Computed values

r2SCAN+U, at 300 K with vibrations gives NiPtF6 (space group R-3, rhombohedral) a V(300 K) from r2SCAN+U including phonons of 12.20 Å^3/atom. Experiment gives it a volume of 12.00 Å³/atom (diffraction).

r2SCAN+U, at 300 K with vibrations predicts that Gd2Cu(SO4)2(TeO3)2 (space group P-1, triclinic) has a V(300 K) from r2SCAN+U including phonons of 13.86 Å^3/atom. Measurements on it find a volume of 13.49 Å³/atom (100 K, diffraction).